First-principles data

Li2HfN2 in P-3m1, no. 164 / r2SCAN meta-GGA / ΔEf -1.4 eV per atom
Li3Ga3SnGe2 in P63mc, no. 186 / r2SCAN meta-GGA / net magnetic moment μ 0.0 μ_B/atom
La2GaI2 in P-3m1, no. 164 / r2SCAN+rVV10 / net magnetic moment μ 0.0 μ_B/atom
Ni15O16 in Cmmm, no. 65 / r2SCAN+U / mass density 6.52 g/cm³ / DOS at the Fermi level 0.18 per eV per atom
Hf2GeO2 in P-3m1, no. 164 / r2SCAN meta-GGA / average volume per atom 14 Å³/atom
tantalum dioxyfluoride in Pnma, no. 62 / r2SCAN+rVV10 / compression modulus 77 GPa [measured: TaO2F (Pm-3m): bulk modulus 36 GPa]
Sc2MgAu4Al2 in Amm2, no. 38, spin-unpolarized / r2SCAN meta-GGA / average volume per atom 18 Å³/atom
BaAlGe in I41md, no. 109 / r2SCAN meta-GGA / computed band gap Eg 0.0 eV [measured: BaAlGe (P-6m2): band gap 0 eV (a metal, no gap)]